paraelectric LiNbO3 (R-3c): theory against experiment

### Lattice constant c
| source | value | notes |
|---|---|---|
| expt. | 13.499 Å | diffraction |
| DFT-LDA | 13.56 Å | calculated |
| HSE | 13.64 Å | calculated |
| GGA-PBE | 13.79 Å | calculated |
| GGA-PBEsol | 13.64 Å | calculated |
| r²SCAN | 13.68 Å | calculated |

### Volume
| source | value | notes |
|---|---|---|
| expt. | 10.29 Å³/atom | diffraction |
| r²SCAN+rVV10 | 10.54 Å³/atom | calculated |
| MACE-MPA-0+D3(BJ) (machine-learned potential) | 10.91 Å³/atom | calculated |
| SCAN | 10.81 Å³/atom | calculated |
| the RPA on the volume (on r²SCAN's orbitals) | 10.57 Å³/atom | calculated |
| GGA-PBE | 10.86 Å³/atom | calculated |
| DFT-LDA | 10.3 Å³/atom | calculated |
| GGA-PBEsol | 10.58 Å³/atom | calculated |
| WC | 10.7 Å³/atom | calculated |
| SevenNet-l3i5+D3(BJ) (machine-learned potential) | 10.9 Å³/atom | calculated |
| HSE | 10.51 Å³/atom | calculated |
| B3LYP | 10.74 Å³/atom | calculated |
| rev-vdW-DF2 | 10.9 Å³/atom | calculated |
| r²SCAN | 10.62 Å³/atom | calculated |
| SevenNet-0 (machine-learned potential) | 11.15 Å³/atom | calculated |

### Lattice constant a
| source | value | notes |
|---|---|---|
| expt. | 5.138 Å | diffraction |
| HSE | 5.167 Å | calculated |
| GGA-PBEsol | 5.183 Å | calculated |
| GGA-PBE | 5.222 Å | calculated |
| DFT-LDA | 5.128 Å | calculated |
| r²SCAN | 5.185 Å | calculated |